Computed values

## Cu2RhTiO6 (space group Cccm)
r²SCAN results
maximum local magnetic moment: 0.57 Bohr magnetons
magnetization: 0.11 T
abs((N_↑ − N_↓)/(N_↑ + N_↓)) at E_F: 100 %
min(E_non-FM) − E_FM: 15 meV per magnetic atom

## Cs2NiO3 (space group Cmcm)
r²SCAN results
maximum local magnetic moment: 1.79 Bohr magnetons
magnetization: 0.00 T
min(E_non-FM) − E_FM: -274 meV per magnetic atom

## SrCuS2O6 (space group P-1)
r²SCAN results
maximum local magnetic moment: 0.46 Bohr magnetons
magnetization: 0.00 T
min(E_non-FM) − E_FM: -16 meV per magnetic atom

## CrNi2Ga2 (space group P4/nmm)
r²SCAN results
maximum local magnetic moment: 2.80 Bohr magnetons
magnetization: 0.00 T
abs((N_↑ − N_↓)/(N_↑ + N_↓)) at E_F: 0.00 %
min(E_non-FM) − E_FM: -287 meV per magnetic atom

## ZrMnSb (space group F-43m)
r²SCAN results
maximum local magnetic moment: 2.81 Bohr magnetons
magnetization: 0.37 T
abs((N_↑ − N_↓)/(N_↑ + N_↓)) at E_F: 96 %
min(E_non-FM) − E_FM: 92 meV per magnetic atom

## Ba5YbIn4F24 (space group P4/m)
r²SCAN results
remark: the magnetic order is undecided
maximum local magnetic moment: 0.26 Bohr magnetons
magnetization: 0.01 T
min(E_non-FM) − E_FM: 0.0 meV per magnetic atom

## CoSnWO6 (space group P42nm)
r2SCAN+U+rVV10 results
maximum local magnetic moment: 2.60 Bohr magnetons
magnetization: 0.00 T
min(E_non-FM) − E_FM: -2 meV per magnetic atom

## Cr2Mo4O9 (space group Pbcn)
r2SCAN+U results
maximum local magnetic moment: 2.45 Bohr magnetons
magnetization: 0.00 T
min(E_non-FM) − E_FM: -109 meV per magnetic atom

## CoPt2IrTe6 (space group P2/m)
r2SCAN+rVV10 results
maximum local magnetic moment: 2.06 Bohr magnetons
magnetization: 0.07 T
abs((N_↑ − N_↓)/(N_↑ + N_↓)) at E_F: 14 %

## Mn4GeSe2 (space group I4/mmm)
r2SCANh results
maximum local magnetic moment: 4.24 Bohr magnetons
magnetization: 0.00 T

## monoclinic copper difluoride
r2SCAN+rVV10 results
maximum local magnetic moment: 0.74 Bohr magnetons
magnetization: 0.00 T
min(E_non-FM) − E_FM: -25.3 meV per magnetic atom
measured: ordered moment 0.75 μB (monoclinic distorted rutile, for Cu, neutron powder diffraction)

## Cu12Fe17RuO40 (space group C2/m)
r²SCAN results
remark: the magnetic order is undecided
maximum local magnetic moment: 3.84 Bohr magnetons
magnetization: 0.32 T
abs((N_↑ − N_↓)/(N_↑ + N_↓)) at E_F: 99 %
min(E_non-FM) − E_FM: -212 meV per magnetic atom

## CaMn2Co5 (space group P63/mmc)
r²SCAN results
maximum local magnetic moment: 3.70 Bohr magnetons
magnetization: 1.64 T
abs((N_↑ − N_↓)/(N_↑ + N_↓)) at E_F: 50 %
min(E_non-FM) − E_FM: 7 meV per magnetic atom

## VBSeS3 (space group P-1)
r2SCAN+rVV10 results
maximum local magnetic moment: 1.24 Bohr magnetons
magnetization: 0.00 T
min(E_non-FM) − E_FM: -7 meV per magnetic atom

## Bi2SbTe5 (space group R-3m)
r2SCAN+rVV10 results
remark: the magnetic order is undecided
maximum local magnetic moment: 0.73 Bohr magnetons
magnetization: 0.04 T
abs((N_↑ − N_↓)/(N_↑ + N_↓)) at E_F: 45 %
min(E_non-FM) − E_FM: 0.0 meV per magnetic atom

## Ca2PtRhF8 (space group C2/m)
HSE06 results
maximum local magnetic moment: 0.45 Bohr magnetons
magnetization: 0.00 T